Computed values

ThTaN3 [Pnma] was studied in HSE06, where its V/N equals 13.0 A^3/atom.
Cl$_4$CsSb [P$\bar{1}$] was studied in vdW-DF3-opt2, where its formation energy per atom equals -1.45 eV per atom.
Within derived from VASP (r²SCAN), and from the RPA on the lowest face (on RPBE's orbitals, with r²SCAN's relaxation), Pr$_3$Sn [Pm$\bar{3}$m] is found to have a shear modulus times atomic spacing, normalized by the random-phase approximation (RPA) surface energy of 6.15.
Within r2SCAN, Ga$_2$Li$_3$Ni$_4$ [P$\bar{3}$m1] is found to have a V/N of 11.4 A^3/atom.
Within r2SCAN, the Ga$_6$Sc$_5$Zr$_5$ (102) surface [Amm2] is found to have a surface formation energy of 1.74 J/m².
β-diniobium carbide was studied in r2SCAN, where its shear modulus equals 126 GPa and its modulus of elasticity equals 323 GPa.
Within r2SCAN, Th3AsN3 [R3m] is found to have a mass density of 9.85 g/cm³, a formation energy ΔE$_{cp}$ relative to the most competing phases of -6 meV per atom and a cohesive energy per atom of 6.83 eV per atom.
Within r2SCAN, Cu$_2$KO$_4$Y [P4/mmm] is found to have a shear modulus of 59 GPa and a modulus of elasticity of 148 GPa.
Within HSE06, As$_3$Cd$_3$La [Ama2] is found to have a calculated E$_g$ (direct) of 0.96 eV.
Within the study of adsorption in HSE06+D4 (starting from r²SCAN's structures), the Ga$_2$Ni$_6$Sm$_3$ (110) surface [Im$\bar{3}$m] is found to have an energy of adsorption of oxygen from D4-corrected HSE06 of -2.69 eV, an energy of adsorption of nitrogen from D4-corrected HSE06 of -1.88 eV and a HSE06-D4 adsorption energy of N relative to that of O of 0.81 eV.
Experiment gives CuInS2 (I-42d) a band gap of 1.53 eV (chalcopyrite, single crystal, 300 K, spectroscopic ellipsometry) and a band gap of 1.5 eV (optical absorption and thermoreflectance). Within HSE06, chalcopyrite copper indium sulfide is found to have a calculated E$_g$ (direct) of 1.19 eV and a calculated fundamental gap including spin–orbit effects of 1.18 eV.
CoHf$_2$In [Fm$\bar{3}$m] was studied in r²SCAN+rVV10, where its shear modulus equals 49 GPa and its modulus of elasticity equals 131 GPa.
α-quartz-type gallium arsenate [P3$_1$21] was studied in evGW0 from r²SCAN, where its minimum direct band gap (evGW0) equals 7.16 eV.
The (20-21) surface of ReB2-type MnB2 [P63/mmc] was studied in r2SCAN, where its surface formation energy equals 2.70 J/m².
the GeNiZr (210) surface [Pnma] was studied in r2SCAN, where its r2SCAN molecular adsorption energy of H$_2$ equals -0.33 eV.
O$_5$Sc$_2$Se [P2$_1$/c] was studied in r2SCAN, where its V/N equals 13.4 A^3/atom.